Crystal; Symmetry; Case; Functional; Result; observed
sodium yttrium fluoride (NaYF4); I41/amd, tetragonal; -; HSE; "theoretical lowest direct bandgap 9.23 eV; calculated density 3.94 g/cc; formation energy ΔE_cp relative to the most competing phases -35 meV per atom"; NaYF4 (β, fluorite structure, Fm-3m): density = 3.87 g/cm³ (298 K)
cesium silver ruthenium chloride (Cs2AgRuCl6); Fm-3m, cubic; -; r²SCAN+rVV10; net magnetic moment μ 0.00 μ_B/atom; -
Cl2NbO; P21/c, monoclinic; gap: HSE06, wavelength: 589, thickness: 500; an independent-particle absorption spectrum (r²SCAN+rVV10, shifted to HSE06's gap); "theoretical offset of the absorption edge above E_g 0.27 eV; linear absorption coefficient at a wavelength of 589 nm 1.70 per μm; theoretical maximum solar cell efficiency for a film 500 nm thick 12.4 %"; -
europium chromium nitride (EuCrN3); Pm-3m, cubic; -; GGA-PBE; "calculated density 7.50 g/cc; formation energy ΔE_cp relative to the most competing phases 335 meV per atom; E_coh per atom 4.77 eV atom⁻¹; DOS(E_F) 0.69 per eV per atom"; -
sodium lithium nickel hydride (Na2LiNiH6); Fm-3m, cubic; -; r²SCAN; E_form -0.25 eV atom⁻¹; -
LaScPt2 intermetallic; Cmcm, orthorhombic; -; r²SCAN; average volume per atom 21.4 Å³ per atom; -
Y2CuTiO6; P-6m2; -; r²SCAN+U; E_form -3.01 eV atom⁻¹; -
silver fluoride (Ag3F2); C2/m, monoclinic; -; HSE; formation energy ΔE_cp relative to the most competing phases -19 meV per atom; -
NO3PbTl; C2/m, monoclinic; -; GGA-PBEsol; average volume per atom 17.9 Å³ per atom; -
cesium palladium mercury antimonide (Cs4PdHgSb2); C2/m, monoclinic; -; r²SCAN; "calculated density 5.29 g/cc; formation energy ΔE_cp relative to the most competing phases 11 meV per atom; E_coh per atom 2.09 eV atom⁻¹"; -
B2BeF8; I4122, tetragonal; -; r²SCAN; net magnetic moment μ 0.00 μ_B/atom; -
barium gold arsenide (Ba2AuAs); Fm-3m, cubic; -; r²SCAN; E_form -1.14 eV atom⁻¹; -
ThZrMn4 intermetallic; Cmc21, orthorhombic; -; r²SCAN; "maximum magnetic moment on an individual atom 3.54 μB; saturation magnetic polarisation J_s 0.62 T; unsigned degree of spin polarisation at E_F 1 %; energy change from FM to the most stable non-FM ordering -108 meV per magnetic atom"; -
Na3MgNbO5; P2/c; -; HSE; theoretical lowest direct bandgap 4.51 eV; -
PbMnO3; R-3m; compare: structure; LDA against the same structure; LDA energy relative to the lower-energy structure reported for its trial 35 meV per atom; -
CsAsTeO6; P6322; -; HSE; theoretical bandgap energy 4.77 eV; -
Ca3MnO4; Cmc21; -; r²SCAN+rVV10; E_form -2.91 eV atom⁻¹; -
potassium barium gadolinium oxide (KBa2GdO4); P-421c, tetragonal; -; r²SCAN+rVV10; E_form -2.75 eV atom⁻¹; -
cadmium nickel tungsten oxide (Cd2NiWO6); R-3, rhombohedral; -; r²SCAN+U; theoretical bandgap energy 2.89 eV; -
lutetium fluoride (LuF3); R-3, rhombohedral; -; r²SCAN+D4; average volume per atom 17.4 Å³ per atom; -
double perovskite Ba2NbO6Sc; -; -; r²SCAN; "−ΔE_rxn with Si(s) 1.00 eV per Si atom; relative mass increase Δm/m_0 for the first Si uptake step 10.2 %"; -
Li3Pb intermetallic; Fm-3m, cubic; -; r²SCAN; "modulus of rigidity (G) 17.3 GPa; Young's modulus E 43 GPa"; -
Ba3N4ORu; I4/mcm, tetragonal; -; r²SCAN; net magnetic moment μ 0.00 μ_B/atom; -
LiPtAuZn intermetallic; I4/mmm, tetragonal; -; r²SCAN+rVV10; E_form -0.53 eV atom⁻¹; -
niobium sulfide (Nb3S7); P-6, hexagonal; -; r²SCAN; average volume per atom 22.4 Å³ per atom; -
ferroelectric perovskite CdO3Ti; Pna21, orthorhombic; -; HSE; theoretical lowest direct bandgap 3.98 eV; CdO3Ti (Pnma): band gap = 2.8 eV (powder, diffuse reflectance)
ClHMnO; P63mc, hexagonal; -; r²SCAN+rVV10; theoretical lowest direct bandgap 3.23 eV; -
tantalum niobium oxide (TaNb3O6); R-3, rhombohedral; -; r²SCAN; "calculated density 6.75 g/cc; formation energy ΔE_cp relative to the most competing phases -28 meV per atom; E_coh per atom 7.07 eV atom⁻¹"; -
YIn intermetallic; P4/mmm, tetragonal; without spin polarization; r²SCAN; "modulus of rigidity (G) 31 GPa; Young's modulus E 79 GPa"; -
HNiO2; Cm, monoclinic; -; r²SCAN+U+rVV10; "maximum magnetic moment on an individual atom 1.00 μB; saturation magnetic polarisation J_s 0.36 T; energy change from FM to the most stable non-FM ordering 3 meV per magnetic atom"; -
sodium barium antimonide (Na5BaSb3); P4/mmm, tetragonal; -; r²SCAN+rVV10; net magnetic moment μ 0.00 μ_B/atom; -
H2S3Cl3F3; P1; -; r²SCAN+rVV10; E_form -0.85 eV atom⁻¹; -